crystal	symmetry	system	method	remark	result	measured
NaSr₄GdAg₆As₆O₂₄	P1	-	DFT-r2SCAN	-	ρ 5.40 g cm⁻³; E_hull (compound itself excluded from the hull) 39 meV/atom; cohesive energy per atom 4.51 eV per atom	-
FeMnMgH₆	F4̄3m	-	r²SCANh	-	calculated electronic band gap 3.10 eV	-
Cs3AlO3	C2/m	(001) surface	DFT-r2SCAN	perhaps lowered by a distortion	surface energy 0.31 J/m²	-
V₄Si₄O₁₃	P1̄	-	r²SCAN+U	-	ρ 3.68 g cm⁻³; E_hull (compound itself excluded from the hull) 78 meV/atom	-
Ba₂TeS	R3̄m	-	r²SCAN+rVV10	-	magnetization M 0.00 Bohr magnetons per atom	-
Os₂WNb₅	P3₁21	(202̄1)-oriented surface	DFT-r2SCAN	-	surface energy 3.09 J/m²	-
α-TiY₂O₅	-	-	DFT-HSE06	-	calculated electronic band gap 5.25 eV	-
Cd₂O₄C	Pnma	-	DFT-r2SCAN	-	mean atomic volume 12.9 Å^3/atom	-
Fe₃Na₄Ge₃O₁₂Cl	P4̄3n	-	r²SCAN+U+rVV10	-	magnetization M 0.00 Bohr magnetons per atom	-
In₅Mg₃KTe₁₂	P1	-	r²SCAN+rVV10	-	ρ 4.81 g cm⁻³; cohesive energy per atom 2.95 eV per atom	-
In₂SeS₂	I4₁md	-	HSEsol	-	magnetization M 0.00 Bohr magnetons per atom	-
Al₂GaN₃	P3m1	-	DD-RSH-CAM with spin-orbit coupling	-	calculated electronic band gap 5.01 eV	Al2GaN3 (alloy, P63mc): band gap 4.87 eV (film, optical transmittance and reflectance)
Ni₂CaSi₂	I4/mmm	(103)-oriented surface	RPBE	-	RPBE adsorption energy of H -0.18 eV; RPBE adsorption energy of N -0.22 eV; ΔE_H* − ΔE_N* (RPBE) 0.04 eV	-
barium divanadate	C2/m	-	r²SCANh	-	formation energy -3.00 eV per atom	-
SnHg₂SiP₄	I4̄	-	DFT-r2SCAN	-	magnetization M 0.00 Bohr magnetons per atom	-
Ti₁₆Fe₁₂Ca₃LiO₄₈	Cm	-	r²SCAN+U	-	largest atom-resolved magnetic moment 3.97 Bohr magnetons; magnetization 0.21 T; E(lowest non-FM order) − E(FM) -1 meV per magnetic atom	-
Rh₉Co₂Fe	P3̄m1	-	DFT-r2SCAN	-	mean atomic volume 13.3 Å^3/atom	-
zirconium monoarsenide	Cmcm	(112)-oriented surface	DFT-r2SCAN	-	surface energy 0.85 J/m²	-
P₁₅S₂	Pc	-	r²SCAN+D4	-	mean atomic volume 21.2 Å^3/atom	-
η-carbide-type Ir₂Ti₄O	-	(100)-oriented surface	DFT-r2SCAN	-	work function Φ 3.67 eV	-
GaZn₃Ir₄	Im3̄m	(310)-oriented surface	DFT-r2SCAN	-	surface energy 2.30 J/m²	-
BeCd₂MgS₄	Pc	-	r²SCAN+rVV10	-	mean atomic volume 21.2 Å^3/atom	-
Ni2CuGe3	Cmmm	-	DFT-r2SCAN	-	magnetization M 0.00 Bohr magnetons per atom	-
K2Zr4O3N3	P-3m1	-	DFT-r2SCAN	-	mean atomic volume 13.7 Å^3/atom	-
Bi₂SF₄	Cmc2₁	(010)-oriented surface	r²SCAN+rVV10	-	E_vac − E_VBM (semilocal DFT) 7.59 eV; semilocal EA 5.14 eV	-
Zr3TiIn4Si6Te2	Amm2	-	r²SCAN+rVV10	-	formation energy -0.56 eV per atom	-
Ac4Si2PO8Cl	P21/m	-	r²SCAN+rVV10	-	modulus of rigidity (G) 44 GPa; Young's modulus (Y) 113 GPa	-
BiNbZr	I4/mmm	-	r²SCAN+rVV10	-	formation energy -0.30 eV per atom	-
Hg₂Br₃F	C2/m	-	derived from HSE06, and from the study of self-trapping (r²SCAN+rVV10, with the carrier's self-interaction removed), with any spin-orbit correction	-	calculated conduction band minimum relative to the small hole polaron level, with any spin-orbit correction to Eg 1.35 eV	-
Ni₂LiGe₂	P3̄m1	(101̄0)-oriented surface, nonmagnetic calculation	DFT-r2SCAN	-	work function Φ 3.30 eV	-
AuPbAgO₂	C2/c	(211)-oriented surface	DFT-r2SCAN	-	IP 5.17 eV	-
Al₂₆ZnAs₂₆Te	F4̄3m	-	r²SCANh	-	formation energy -0.64 eV per atom	-